Calculated properties

ScAu3Cl6 [P312] / r²SCAN+rVV10 / cell volume per atom: 23.7 Å³/atom
Heusler PbPd2Y [Fm-3m] / r2SCAN / cell volume per atom: 20.0 Å³/atom [experiment: volume = 19.46 Å³/atom (diffraction)]
Al2NiSrSi [I4mm] / r2SCAN / cell volume per atom: 18.5 Å³/atom
rutile PbO2 / rev-vdW-DF2 / cell volume per atom: 14.6 Å³/atom [experiment: volume = 13.88 Å³/atom (diffraction)]
NH4Na2I3 [Imm2] / r²SCAN+rVV10 / cell volume per atom: 22.8 Å³/atom
PdHf [Pm-3m] / r2SCAN / cell volume per atom: 18.0 Å³/atom
Mn2BiLaO6 [R3] / r2SCAN / cell volume per atom: 12.1 Å³/atom
ZrNa2Cs2Te4 [C222] / r²SCAN+rVV10 / cell volume per atom: 42.6 Å³/atom